Computed values

Compound, Space group, Case, Method, Remark, Result, experiment
RbInPo, Cmcm, "(001) surface, 5.5 Å film", TM, -, electron affinity 2.35 eV, -
BiSeI, P2₁/m, -, PBEsol+D3(BJ), doubtful: it includes the strain energy of another functional's geometry, energy of formation -0.56 eV/atom, "BiSeI (Pnma): formation enthalpy -102.4 kJ/mol (powder, 298 K, EMF with an ionic-liquid electrolyte)"
Y₈RuCu₂, C2/m, -, DFT-PBEsol, -, elastic Debye temperature 232.0 K, -
RbKBi₂O₄, C2, -, SevenNet-0 (machine-learned potential), -, shear modulus (Hill average) 12.86 GPa; Young's modulus (Hill average) 32.10 GPa; Poisson's ratio (Hill average) 0.248; longitudinal speed of sound in a polycrystal 2.575 km/s; transverse speed of sound in a polycrystal 1.490 km/s; elastic Debye temperature 176.4 K, -
Sc₆MnGa₅, Immm, "(001) face, 6.9 Å thin film", DFT-PBEsol, -, density of states within about 0.2 eV of the Fermi level 0.791 states/eV per atom, -
Ti3VC2P2, P3m1, "neutral V-on-Ti antisite (site 3 of 3), 32-atom cell, from the pure elements", DFT-r2SCAN, -, defect formation energy 0.69 eV, -
ScPdNi2, P4/mmm, -, AM05, -, density of states within about 0.4 eV of the Fermi level 0.953 states/eV per atom; spin polarisation near the Fermi level -21.95 %; largest spin moment on one atom 0.223 μB, -
Ni₈SnAs₂, P1̄, -, MS-PBEl, -, density of states within about 0.4 eV of the Fermi level 0.720 states/eV per atom, -
Pt₂NiCu₂Al₇, Cm, -, optPBE-vdW, -, density of states within about 0.4 eV of the Fermi level 0.434 states/eV per atom, -
Zr3Ti2S10, C2/m, -, rVV10, without LO-TO splitting, top optical phonon 350 cm-1, -
Na3GaF6, R-3, "Ge substituting for Ga, 1 in 4", DFT-PBEsol, -, substitution energy 2.69 eV, -
Al₃BN₂P₂, P3m1, "(112̄0) face, 6.6 Å thin film", HSE12s, doubtful: this k-mesh is coarse for a metal, electron affinity 3.21 eV, -
AuNiSb, F-43m, "Pt substituting for Au, 1 in 8", rSCAN, doubtful: it includes the strain energy of another functional's geometry, substitution energy -0.32 eV, -
BaIr, P6₃/mmc, -, DFT-PBEsol, -, energy of formation -0.17 eV/atom, -
Pt3In7, Im-3m, "Sn substituting for Pt, 1 in 12", DFT-PBEsol, -, substitution energy 2.27 eV, -
NbWS₂Se₂, Cm, -, HISS, -, density of states within about 0.4 eV of the Fermi level 0.272 states/eV per atom, -
BaFeO6I, P312, "(11-20) surface, 7.9 Å film", DFT-PBEsol, "not the ground state; doubtful: the cells may be in different spin or electronic states, so their differences needn't come from the stated change", largest spin moment on one atom 2.281 μB, -
Ir₄Rh₃, Fmmm, -, DFT-PBEsol, -, volume 13.8 Å³/atom, -
LaAlWO₆, P312, "(112̄0) face, 7.6 Å thin film", DFT-r2SCAN, -, surface energy 1.35 J/m2, -
Ga3Al4P4As3, R3m, "S substituting for P (site 2 of 4), 1 in 12", r²SCAN+rVV10, doubtful, net spin moment of the cell 0.255 μB; largest spin moment on one atom 0.017 μB, -
GaSF, Pnnm, "sheet, 3 layers", rVV10, -, ionization energy 8.39 eV, -
GeBiTe₃, P1̄, "Ge-site As, 1 in every 6 substituted", GAM, -, calculated gap between filled and empty levels 0.000 eV, -
Ni₃AgCu₄, Pmm2, -, optPBE-vdW, -, density of states within about 0.4 eV of the Fermi level 1.033 states/eV per atom; spin polarisation near the Fermi level -11.75 %; largest spin moment on one atom 0.168 μB, -
Co₂Cu₅Al₅, P3m1, -, mBEEF, -, density of states within about 0.4 eV of the Fermi level 0.381 states/eV per atom; spin polarisation near the Fermi level -12.04 %; largest spin moment on one atom 1.425 μB, -
MgAg₃Ga₃, R3̄, -, DFT-r2SCAN, -, density of states within about 0.4 eV of the Fermi level 0.230 states/eV per atom, -
K2HfTaO6, Fm-3m, "Rb substituting for K, 1 in 8", DFT-PBEsol, -, substitution energy 0.29 eV, -
PbSn₂ZnSe₃S, P1, -, sX-LDA, -, calculated band gap 0.82 eV, -
Cd₃S₂Se, Cc, "(010) face, 10.9 Å thin film", BLYP+D3, -, electron affinity 4.05 eV, -
TiIrAl₃, Pm3̄m, "neutral interstitial H, 30-atom supercell, elemental reference states", DFT (LDA), doubtful: it includes the strain energy of another functional's geometry, defect formation energy 0.56 eV, -
TiNi₂Pd, P4/mmm, -, DFT-PBEsol, -, volume 12.4 Å³/atom, -
InGa₄Al₃Sb₈, Cm, "Sb-site As (site 2 of 8), 1 in every 24 substituted", vdW-DF3-opt1, doubtful: it includes the strain energy of another functional's geometry, substitution energy -0.42 eV, -
Y5SiSe4, I4/m, -, DFT (LDA), -, density of states within about 0.2 eV of the Fermi level 0.424 states/eV per atom, -